Crystal, Space group, Method, Volume per atom [Å3/atom], experimental value
M'-GdO4Ta, -, r2SCAN+rVV10, 12.5, volume = 12.61 Å³/atom (diffraction)
ZnAs2O4, P21/c, r2SCAN+rVV10, 14.1, volume = 14.33 Å³/atom (diffraction)
alpha-Cl8Na2Ti3, -, r2SCAN+U, 24.5, volume = 24.20 Å³/atom (diffraction)
Cl2CsTbTe, P4/mbm, r2SCAN+rVV10, 34.0, -